First-principles data

monoclinic Cs2CaCu2S4 [C2/m, #12] by DFT-r2SCAN -> bulk modulus 31 GPa
tetragonal Mo2FeGaN [P4/mmm, #123], lattice parameters set to Cr2FeGaN values by DFT-PBEsol -> bulk modulus 487 GPa
monoclinic MgPb2SnTe3S [Pm, #6] by PET-MAD-S 1.6 (machine-learned potential) -> bulk modulus 32 GPa
cubic MnRhCoSi [F-43m, #216] by MACE-MPA-0 (machine-learned potential) -> bulk modulus 206 GPa
tetragonal ZnY2SiN4 [I-42m, #121] by SevenNet-0 (machine-learned potential) -> bulk modulus 122 GPa
orthorhombic AuNaS [Cmcm, #63] by PET-OMAD-S (machine-learned potential) -> bulk modulus 22 GPa
Cu3W13 [Amm2] by EAM (force field) -> bulk modulus 242 GPa
cubic SrMnSn3 [Pm-3m, #221] by SevenNet-l3i5 (machine-learned potential) (remark: not the ground state) -> bulk modulus 50 GPa
trigonal Sn3Zr2SSe9 [P3m1, #156] by PET-OMat-S+D3(BJ) (machine-learned potential) -> bulk modulus 38 GPa
hexagonal HfScAl [P6_3/mmc, #194] by DFT-r2SCAN -> bulk modulus 94 GPa
tetragonal tungsten(IV) fluoride (WF4) [I4/mmm, #139] by r2SCAN+rVV10 -> bulk modulus 62 GPa
tetragonal WFe2Ni [P4/mmm, #123] by DFT (LDA) (remark: doubtful) -> bulk modulus 325 GPa
hexagonal Tl4SiC4 [P6_3mc, #186] by DFT-r2SCAN -> bulk modulus 80 GPa
trigonal RbNiO6I [P312, #149], lattice parameters set to KNiO6I values by LDA+U -> bulk modulus 93 GPa
tetragonal Ta4Mn [I4/m, #87] by PET-OMat-S (machine-learned potential) -> bulk modulus 198 GPa
Sr5Bi2OTe [P4/mmm] by DFT-r2SCAN -> bulk modulus 39 GPa
chromium aluminium carbide MAX phase by DFT-HSE06 -> bulk modulus 220 GPa; vs measured: bulk modulus 138 GPa (polycrystal, ultrasonic speeds of sound)
hexagonal zirconium disilicide (ZrSi2) [P6_422, #181], lattice parameters set to TaSi2 values by DFT-PBEsol -> bulk modulus 228 GPa
orthorhombic Zr2ZnAl [Pmmm, #47] by DFT-r2SCAN -> bulk modulus 107 GPa
Mg2CaBN3 [P63/mmc] by DFT-PBEsol -> bulk modulus 86 GPa
NaHg2GaS4 [Ama2] by PET-OMat-S (machine-learned potential) -> bulk modulus 44 GPa
trigonal NbWMoS6 [P3m1, #156] by HSE06+D3(BJ) -> bulk modulus 74 GPa
Cd2Zn2SeTe3 [Amm2] by PET-OMat-S+D3(BJ) (machine-learned potential) -> bulk modulus 46 GPa
monoclinic Nb2P3 [C2/m, #12] by PET-OMat-S (machine-learned potential) -> bulk modulus 97 GPa
rhombohedral Co4Sb4SeS3 [R3, #146] by SevenNet-0 (machine-learned potential) -> bulk modulus 105 GPa
rhombohedral yttrium oxide bromide (YOBr) [R-3m, #166] by rev-vdW-DF2 -> bulk modulus 40 GPa
tetragonal RbMgLiTe2 [I-4m2, #119] by DFT-PBEsol -> bulk modulus 20 GPa
tetragonal SrCaCr2O8 [I-4m2, #119] by DFT-PBEsol -> bulk modulus 70 GPa
cubic Sr4Ga6O12S [I-43m, #217] by DFT-PBEsol -> bulk modulus 81 GPa
trigonal HfNb3Si2C6 [P3m1, #156] by PET-MAD-S 1.6 (machine-learned potential) -> bulk modulus 187 GPa
trigonal Hg4Zn2S3Te3 [P3m1, #156] by Stillinger-Weber (force field) -> bulk modulus 58 GPa
trigonal PbBiPO6 [P312, #149] by DFT (LDA) -> bulk modulus 114 GPa